First-principles data

cubic SnTe | PBEsol | density: 6.622 g cm⁻³ | mean distance to the closest neighbouring atom: 3.137 Å | unit-cell parameter a: 6.275 Å | average nearest-neighbor distance at the 6-coordinate Sn site: 3.137 Å [observed: density = 6.44 g/cm³ (rock salt, 300 K), a = 6.303 Å (rock salt, 300 K)]
ZrIn3N4 [Pm-3m] | PBEsol | density: 8.055 g cm⁻³ | mean distance to the closest neighbouring atom: 2.331 Å | unit-cell parameter a: 4.663 Å | average nearest-neighbor distance around Zr (CN = 6): 2.331 Å | average nearest-neighbor distance around In (CN = 6): 2.331 Å
NbNi$_2$Al [Fm$\bar{3}$m, No. 225] | PBEsol | density: 7.577 g cm⁻³ | mean distance to the closest neighbouring atom: 2.566 Å | unit-cell parameter a: 5.925 Å | average nearest-neighbor distance at the 8-coordinate Ni site: 2.566 Å [observed: a = 5.976 Å (experimental value quoted from da Rocha et al.)]
zinc-blende CdSe [F-43m] | PBEsol | density: 5.628 g cm⁻³ | mean distance to the closest neighbouring atom: 2.637 Å | unit-cell parameter a: 6.090 Å | shortest interatomic distance involving Cd: 2.637 Å [observed: density = 5.66 g/cm³ (zinc blende), a = 6.05 Å (β (cubic))]
ordered AlSb$_{0.75}$P$_{0.25}$ [P$\bar{4}$3m, No. 215] | PBEsol | density: 3.922 g cm⁻³ | mean distance to the closest neighbouring atom: 2.514 Å | unit-cell parameter a: 5.976 Å | average nearest-neighbor distance around Sb (CN = 4): 2.642 Å | average nearest-neighbor distance around P (CN = 4): 2.437 Å
HfMo3N4 [P-6m2] | PBEsol | density: 10.62 g cm⁻³ | mean distance to the closest neighbouring atom: 2.142 Å | unit-cell parameter a: 2.933 Å | c-axis length: 10.97 Å | average nearest-neighbor distance at the 6-coordinate Mo site: 2.149 Å
zinc-blende ZnS [F-43m], -1% biaxial strain in the (001) plane | PBEsol | density: 4.258 g cm⁻³ | mean distance to the closest neighbouring atom: 2.311 Å | shortest Zn–neighbor distance in the first coordination shell: 2.311 Å | distance from Zn to its farthest first-shell neighbor: 2.311 Å [observed: unstrained ZnS (sphalerite, F-43m): density = 4.09 g/cm³]
α-Zr [P63/mmc] | PBEsol | density: 6.741 g cm⁻³ | mean distance to the closest neighbouring atom: 3.150 Å | unit-cell parameter a: 3.186 Å | c-axis length: 5.114 Å | average nearest-neighbor distance at the 12-coordinate Zr site: 3.168 Å [observed: density = 6.53 g/cm³ (hcp, 298 K, uncertain), a = 3.231 Å (α, hP2)]
LaBi2O4Cl [P4/mmm] | PBEsol | density: 7.826 g cm⁻³ | mean distance to the closest neighbouring atom: 2.415 Å | unit-cell parameter a: 3.934 Å | c-axis length: 8.997 Å | average nearest-neighbor distance at the 8-coordinate La site: 2.475 Å [observed: a = 3.955, c = 9.127 Å (X-ray and neutron powder diffraction)]
ordered Zr$_{0.5}$Ti$_{1.5}$N [Amm2, No. 38] | PBEsol | density: 5.616 g cm⁻³ | mean distance to the closest neighbouring atom: 2.095 Å | unit-cell parameter a: 3.074 Å | b-axis length: 6.947 Å | c-axis length: 7.277 Å | average nearest-neighbor distance at the 3-coordinate Zr site: 2.223 Å
ordered ZnTe$_{0.25}$S$_{0.75}$ [P$\bar{4}$3m, No. 215] | PBEsol | density: 4.737 g cm⁻³ | mean distance to the closest neighbouring atom: 2.378 Å | unit-cell parameter a: 5.541 Å | average nearest-neighbor distance around Te (CN = 4): 2.546 Å | average nearest-neighbor distance around S (CN = 4): 2.355 Å
Zr$_4$CN$_3$ [Pm$\bar{3}$m, No. 221] | PBEsol | density: 7.236 g cm⁻³ | mean distance to the closest neighbouring atom: 2.291 Å | unit-cell parameter a: 4.581 Å | average nearest-neighbor distance at the 6-coordinate Zr site: 2.291 Å
cubic GeS [Fm$\bar{3}$m, No. 225] | r²SCAN | density: 4.442 g cm⁻³ | mean distance to the closest neighbouring atom: 2.695 Å | unit-cell parameter a: 5.389 Å | average nearest-neighbor distance at the 6-coordinate Ge site: 2.695 Å [observed: GeS (amorphous): density = 3.31 g/cm³ (red-brown form, specific gravity)]
B3N2P [I-4m2] | PBEsol | density: 3.331 g cm⁻³ | mean distance to the closest neighbouring atom: 1.669 Å | unit-cell parameter a: 2.772 Å | c-axis length: 11.86 Å | average nearest-neighbor distance at the 4-coordinate P site: 1.866 Å
SrAgTeF [P4/nmm, No. 129] | PBEsol (remark: doubtful) | density: 6.500 g cm⁻³ | c-axis length: 9.465 Å [observed: c = 9.595 Å]
delafossite CuRhO$_2$ [R$\bar{3}$m, No. 166] | PBEsol | density: 7.136 g cm⁻³ | mean distance to the closest neighbouring atom: 1.877 Å | unit-cell parameter a: 3.072 Å | c-axis length: 16.95 Å | average nearest-neighbor distance at the 6-coordinate Rh site: 2.037 Å [observed: a = 3.08, c = 17.09 Å]
NbC [P6$_3$/mmc, No. 194] | PBEsol | density: 7.941 g cm⁻³ | mean distance to the closest neighbouring atom: 2.223 Å | unit-cell parameter a: 3.093 Å | c-axis length: 5.296 Å | average nearest-neighbor distance at the 6-coordinate C site: 2.223 Å [observed: NbC (Fm-3m): density = 7780 kg/m³ (298 K)]
LaRu$_2$ [P6/mmm, No. 191] | r²SCAN | density: 8.294 g cm⁻³ | mean distance to the closest neighbouring atom: 2.702 Å | unit-cell parameter a: 4.151 Å | c-axis length: 4.576 Å | average nearest-neighbor distance at the 3-coordinate Ru site: 2.397 Å
ordered Mg$_{0.5}$Zn$_{0.5}$ [Pmma, No. 51] | r²SCAN | density: 4.329 g cm⁻³ | mean distance to the closest neighbouring atom: 2.807 Å | average nearest-neighbor distance around Zn (CN = 12): 2.895 Å | average nearest-neighbor distance around Mg (CN = 12): 2.915 Å
ScCo$_2$Si$_2$ [I4/mmm, No. 139] | PBEsol | density: 5.484 g cm⁻³ | mean distance to the closest neighbouring atom: 2.353 Å | unit-cell parameter a: 3.731 Å | c-axis length: 9.529 Å | average nearest-neighbor distance at the 4-coordinate Co site: 2.218 Å
B2 ScPt | PBEsol | density: 11.48 g cm⁻³ | mean distance to the closest neighbouring atom: 2.826 Å | unit-cell parameter a: 3.263 Å | average nearest-neighbor distance at the 8-coordinate Pt site: 2.826 Å [observed: a = 3.27 Å (CsCl type)]
antiperovskite Ni$_3$CdN, +3% equibiaxial strain in (001) | PBEsol | density: 8.867 g cm⁻³ | mean distance to the closest neighbouring atom: 2.062 Å | shortest N–neighbor distance in the first coordination shell: 1.852 Å | distance from N to its farthest first-shell neighbor: 1.955 Å | out-of-plane strain ε$_⊥$ for the (001) orientation: -2.454 %
scheelite-type NaO$_4$Re | PBEsol | density: 5.427 g cm⁻³ | unit-cell parameter a: 5.381 Å [observed: density = 5.24 g/cm³, a = 5.372, c = 11.741 Å (295 K, neutron powder diffraction)]
half-Heusler TiNiSn [F$\bar{4}$3m, No. 216] | PBEsol | density: 7.398 g cm⁻³ | mean distance to the closest neighbouring atom: 2.542 Å | unit-cell parameter a: 5.870 Å | average nearest-neighbor distance at the 4-coordinate Sn site: 2.542 Å [observed: density = 7.14 g/cm³ (AgAsMg type, powder, X-ray density), a = 5.927 Å (MgAgAs type (half-Heusler))]
rock-salt BaTe [Fm-3m] | PBEsol | density: 5.239 g cm⁻³ | mean distance to the closest neighbouring atom: 3.476 Å | unit-cell parameter a: 6.951 Å | average nearest-neighbor distance at the 6-coordinate Ba site: 3.476 Å [observed: density = 5.13 g/cm³ (298 K), a = 6.99 Å (rock-salt, 298 K)]
CdHg3S4 [P-43m] | PBEsol | density: 6.899 g cm⁻³ | mean distance to the closest neighbouring atom: 2.537 Å | unit-cell parameter a: 5.875 Å | average nearest-neighbor distance around Hg (CN = 4): 2.549 Å | average nearest-neighbor distance around Cd (CN = 4): 2.530 Å
KTaO3 [Pm-3m], -1% biaxial strain in the (001) plane | r²SCAN | density: 7.091 g cm⁻³ | mean distance to the closest neighbouring atom: 2.147 Å | shortest O–neighbor distance in the first coordination shell: 1.978 Å | distance from O to its farthest first-shell neighbor: 2.005 Å | out-of-plane strain ε$_⊥$ for the (001) orientation: 0.372 % [observed: unstrained KTaO3 (cubic perovskite, Pm-3m): density = 7.012 g/cm³]
TaMo$_5$Pt$_2$ [P$\bar{4}$m2, No. 115] | r²SCAN | density: 13.80 g cm⁻³ | mean distance to the closest neighbouring atom: 2.559 Å | unit-cell parameter a: 4.995 Å | c-axis length: 5.067 Å | average nearest-neighbor distance at the 14-coordinate Ta site: 2.921 Å
zinc-blende HgSe [F-43m] | PBEsol | density: 7.999 g cm⁻³ | mean distance to the closest neighbouring atom: 2.661 Å | unit-cell parameter a: 6.146 Å | average nearest-neighbor distance at the 4-coordinate Hg site: 2.661 Å [observed: density = 8.25 g/cm³ (sphalerite), a = 6.08 Å (zincblende)]
CoTe [P6$_3$/mmc, No. 194] | PBEsol | density: 9.265 g cm⁻³ | mean distance to the closest neighbouring atom: 2.577 Å | unit-cell parameter a: 3.852 Å | c-axis length: 5.202 Å | average nearest-neighbor distance at the 8-coordinate Co site: 2.583 Å [observed: density = 8.8 g/cm³ (hexagonal, 298 K), a = 3.89, c = 5.36 Å (NiAs type)]
WNbC$_2$ [Imm2, No. 44] | PBEsol | density: 11.59 g cm⁻³ | mean distance to the closest neighbouring atom: 2.189 Å | unit-cell parameter a: 2.948 Å | b-axis length: 5.699 Å | c-axis length: 5.132 Å | average nearest-neighbor distance at the 6-coordinate Nb site: 2.234 Å
ordered Ti$_3$Al$_{0.5}$In$_{0.5}$C [Fm$\bar{3}$m, No. 225] | PBEsol | density: 5.187 g cm⁻³ | mean distance to the closest neighbouring atom: 2.258 Å | unit-cell parameter a: 8.340 Å | average nearest-neighbor distance around Al (CN = 12): 2.949 Å | average nearest-neighbor distance around In (CN = 12): 2.949 Å